First-principles data

Calculations on PdMnK₂Cl₆ [P2₁/c] with r²SCAN+U yield a volume of 24.4 Å³/atom.

With r²SCAN+U, we obtain for VMnCsO₄ [P1] a volume of 21.0 Å³/atom.

Experimentally, GaPd2Sc (Fm-3m) has a volume of 15.97 Å³/atom (diffraction). With r²SCAN, we obtain for GaPd₂Sc [Fm-3m] a volume of 15.9 Å³/atom.

With r²SCAN, we obtain for Co₂ReVSi₂ [Imm2] a volume of 11.5 Å³/atom.

With r²SCAN+rVV10, we obtain for AuLaO₂ [Pmmn] a volume of 17.1 Å³/atom.

Calculations on Tl₂GeMoF₆ [Fm-3m] with r²SCAN+U yield a volume of 19.0 Å³/atom.

Calculations on Tl3F7 [C2/c] with r²SCAN+rVV10 yield a volume of 16.5 Å³/atom.

Calculations on PbNi₃SbS₂ [R-3m] with r²SCAN yield a volume of 17.7 Å³/atom.

Calculations on NaLaCo4P4 [P4/mmm] with r²SCAN yield a volume of 14.7 Å³/atom.

With r²SCAN, we obtain for FeCsP [P4/nmm] a volume of 33.2 Å³/atom.

Calculations on CaBiO₄N [Cm] with HSE06 yield a volume of 15.0 Å³/atom.

With r²SCAN, we obtain for BeCaO₂ [I-42d] a volume of 10.1 Å³/atom.

With PBE, we obtain for MnZn₂O₄ [Imma] a volume of 10.7 Å³/atom.

Calculations on Hg4O2BrF [P-1] with r²SCAN+rVV10 yield a volume of 20.0 Å³/atom.

With PBE, we obtain for IrHfSi [Pnma] a volume of 15.9 Å³/atom.

Calculations on LiBeSO₄F [Cc] with r²SCAN yield a volume of 11.3 Å³/atom.

Calculations on CsZrTe2 [P63/mmc] with r²SCAN yield a volume of 35.3 Å³/atom.

With r²SCAN, we obtain for KClF₂ [P4/mmm] a volume of 19.7 Å³/atom.

Calculations on PaGaRa₂O₆ [Fm-3m] with r²SCAN yield a volume of 15.2 Å³/atom.

In the lab, TlReO4 (P21/c) shows a volume of 18.22 Å³/atom (diffraction). With r²SCAN, we obtain for TlReO4 [P4/nbm] a volume of 18.5 Å³/atom.

Calculations on RhEuSi₃ [I4mm] with r²SCAN yield a volume of 17.4 Å³/atom.

With r²SCAN, we obtain for Bi₂KTe₃ [P-3m1] a volume of 36.6 Å³/atom.

With r²SCAN, we obtain for K3ZrBBr10 [R3c] a volume of 36.9 Å³/atom.

In the lab, Sn2P2Se6 (P21/c) shows a volume of 25.23 Å³/atom (diffraction). Calculations on Sn2P2Se6 [Pc] with r²SCAN+rVV10 yield a volume of 26.2 Å³/atom.

Calculations on Ca3Y2Sb4 [P-3m1] with r²SCAN yield a volume of 34.4 Å³/atom.

With r²SCAN, we obtain for Th2Ir3Si5 [Ibam] a volume of 17.3 Å³/atom.

Calculations on Hf(CN₂)₂ (hafnium carbodiimide) [P4₂/mnm] with PBE yield a volume of 17.4 Å³/atom.

As measured, SnHg2Se4 (I-4) has a volume of 27.55 Å³/atom (diffraction). Calculations on SnHg₂Se₄ [Pmn2₁] with r²SCAN yield a volume of 29.6 Å³/atom.

Calculations on GaCuBr₄ [P-42c] with HSE06+D3 yield a volume of 27.7 Å³/atom.

With r²SCAN, we obtain for Li5Mn3F12 [P-1] a volume of 10.3 Å³/atom.

With PBE, we obtain for Lu₃Na₂CsF₁₂ [P3] a volume of 13.4 Å³/atom.

Calculations on YMg2Se2I3 [C2/m] with HSE06+D3 yield a volume of 28.4 Å³/atom.